{"compound": "B2 W0.5Mo0.5", "method": "DFT-r2SCAN", "λ_ep": 0.345, "electron MFP at 300 K [nm]": 14.56}
{"compound": "B2 OsZr", "method": "DFT-r2SCAN", "λ_ep": 0.112, "electron MFP at 300 K [nm]": 57.24}
{"compound": "aluminium (Al)", "space_group": "Fm-3m, no. 225", "method": "DFT-r2SCAN", "λ_ep": 0.370, "electron MFP at 300 K [nm]": 27.53, "measured": "electron–phonon coupling constant 0.38 (by McMillan's formula, inverted McMillan formula from Tc and the Debye temperature)"}
{"compound": "fcc elemental silver", "method": "DFT-PBEsol", "λ_ep": 0.122, "electron MFP at 300 K [nm]": 52.60, "measured": "electron–phonon coupling constant 0.1 (empirical, from tunnelling, Tc and specific heat)"}
{"compound": "B2 MgSc", "space_group": "Pm-3m", "method": "DFT-r2SCAN", "λ_ep": 0.316, "electron MFP at 300 K [nm]": 5.409}
{"compound": "bcc molybdenum", "system": "shear strain of +4.5% between the [110] and [001] directions", "method": "DFT-r2SCAN", "λ_ep": 0.425, "electron MFP at 300 K [nm]": 13.08, "measured": "Mo (bcc, Im-3m): electron–phonon coupling constant 0.41 (by McMillan's formula, Coulomb pseudopotential taken as 0.13)"}
{"compound": "body-centered tetragonal indium metal", "system": "+1.5% equibiaxial strain in (110)", "method": "DFT-PBEsol", "λ_ep": 0.865, "electron MFP at 300 K [nm]": 10.03, "measured": "unstrained In (I4/mmm): electron–phonon coupling constant 0.8 (recommended thermodynamic lambda)"}
{"compound": "NaTl-type LiZn", "space_group": "Fd-3m", "method": "DFT-r2SCAN", "λ_ep": 0.428, "electron MFP at 300 K [nm]": 12.22}
{"compound": "Pt7Li", "space_group": "Fm-3m, no. 225", "method": "DFT-PBEsol", "λ_ep": 0.416, "electron MFP at 300 K [nm]": 6.693}
{"compound": "elemental sodium (Na)", "space_group": "Im-3m, no. 229", "system": "at 8 gigapascals", "method": "DFT-PBEsol", "λ_ep": 0.077, "electron MFP at 300 K [nm]": 81.28, "measured": "Na (Im-3m) at ambient pressure: electron–phonon coupling constant 0.16 (recommended thermodynamic lambda)"}
{"compound": "hcp yttrium", "space_group": "P6_3/mmc, no. 194", "system": "+1.5% equibiaxial strain in (11-20)", "method": "DFT-PBEsol", "λ_ep": 0.681, "electron MFP at 300 K [nm]": 2.041, "measured": "unstrained Y (α, P63/mmc): electron–phonon coupling constant 0.3"}
{"compound": "rock-salt ScS", "space_group": "Fm-3m", "system": "+2.25% uniaxial strain along [110], other dimensions held", "method": "DFT-PBEsol", "λ_ep": 0.932, "electron MFP at 300 K [nm]": 2.593, "measured": "unstrained ScS (rocksalt, Fm-3m): electron–phonon coupling constant 0.61 (ceramic, by McMillan's formula, specific heat with McMillan formula)"}
{"compound": "fcc calcium metal", "method": "DFT-r2SCAN", "λ_ep": 0.124, "electron MFP at 300 K [nm]": 24.64}
{"compound": "W3Ag", "space_group": "Pm-3m", "method": "DFT-r2SCAN", "λ_ep": 0.457, "electron MFP at 300 K [nm]": 7.297}
{"compound": "Ca3SiN", "space_group": "Pm-3m, no. 221", "method": "DFT-r2SCAN", "remark": "doubtful", "λ_ep": 0.408}
{"compound": "TaW2Nb", "space_group": "F-43m", "system": "on the lattice of TaW2Mo", "method": "DFT-r2SCAN", "λ_ep": 0.402}
{"compound": "platinum (Pt)", "space_group": "Fm-3m, no. 225", "system": "uniaxially strained by -2.4% along [110]", "method": "DFT-PBEsol", "λ_ep": 0.547, "electron MFP at 300 K [nm]": 6.092, "measured": "unstrained Pt (Fm-3m): electron–phonon coupling constant 0.6 (empirical, from tunnelling, Tc and specific heat)"}
{"compound": "cubic niobium(IV) carbide", "system": "at 3 gigapascals", "method": "DFT-PBEsol", "λ_ep": 0.779, "electron MFP at 300 K [nm]": 4.297, "measured": "NbC (Fm-3m) at ambient pressure: electron–phonon coupling constant 0.72"}
{"compound": "L12 AlZr3", "method": "DFT-PBEsol", "remark": "doubtful", "λ_ep": 0.401}
{"compound": "K", "space_group": "Im-3m", "system": "at 1 GPa", "method": "DFT-PBEsol", "λ_ep": 0.060, "electron MFP at 300 K [nm]": 96.02, "measured": "K (Im-3m) at ambient pressure: electron–phonon coupling constant 0.13 (empirical, from tunnelling, Tc and specific heat)"}
{"compound": "tetragonal zirconium(II) hydride", "system": "uniaxially strained by -1.2% along [100]", "method": "DFT-PBEsol", "λ_ep": 0.200, "electron MFP at 300 K [nm]": 14.65}
{"compound": "fluorite-type cobalt disilicide", "space_group": "Fm-3m, no. 225", "system": "at 20 gigapascals", "method": "DFT-r2SCAN", "λ_ep": 0.339, "electron MFP at 300 K [nm]": 13.77}
{"compound": "MoVTaP3", "space_group": "P-6, no. 174", "method": "DFT-PBEsol", "remark": "doubtful", "λ_ep": 0.220}
{"compound": "rock-salt scandium monophosphide", "system": "at 16 gigapascals", "method": "DFT-PBEsol", "λ_ep": 0.114, "electron MFP at 300 K [nm]": 36.60}
{"compound": "rock-salt TaC", "space_group": "Fm-3m", "system": "at 12 GPa", "method": "DFT-PBEsol", "λ_ep": 0.689, "electron MFP at 300 K [nm]": 5.550, "measured": "TaC (Fm-3m) at ambient pressure: electron–phonon coupling constant 0.62"}
{"compound": "hcp zinc metal", "system": "uniaxially strained by +1.2% along [11-20]", "method": "DFT-r2SCAN", "λ_ep": 0.405, "electron MFP at 300 K [nm]": 17.42, "measured": "unstrained Zn (hcp, P63/mmc): electron–phonon coupling constant 0.38"}
{"compound": "hexagonal close-packed zirconium", "system": "+1% equibiaxial strain in (0001)", "method": "DFT-PBEsol", "remark": "doubtful: the k-mesh, or the interpolation on it, may be too coarse", "λ_ep": 0.678, "measured": "unstrained Zr (P63/mmc): electron–phonon coupling constant 0.41 (empirical value)"}
{"compound": "NaSr", "space_group": "Pm-3m, no. 221", "method": "DFT-r2SCAN", "λ_ep": 0.126, "electron MFP at 300 K [nm]": 33.38}
{"compound": "hexagonal close-packed magnesium metal", "system": "+3% equibiaxial strain in (10-10)", "method": "DFT-PBEsol", "λ_ep": 0.265, "electron MFP at 300 K [nm]": 24.37, "measured": "unstrained Mg (P63/mmc): electron–phonon coupling constant 0.35 (recommended thermodynamic lambda)"}
{"compound": "B2 ZnY", "space_group": "Pm-3m", "method": "DFT-PBEsol", "λ_ep": 0.781, "electron MFP at 300 K [nm]": 1.958}
{"compound": "rock-salt zirconium mononitride", "space_group": "Fm-3m, no. 225", "system": "at 8 gigapascals", "method": "DFT-r2SCAN", "λ_ep": 0.794, "electron MFP at 300 K [nm]": 5.342, "measured": "ZrN (Fm-3m) at ambient pressure: electron–phonon coupling constant 0.67"}
{"compound": "Ta", "space_group": "Im-3m", "method": "DFT-r2SCAN", "λ_ep": 1.016, "electron MFP at 300 K [nm]": 3.373, "measured": "electron–phonon coupling constant 0.7 (empirical, from tunnelling and Tc data)"}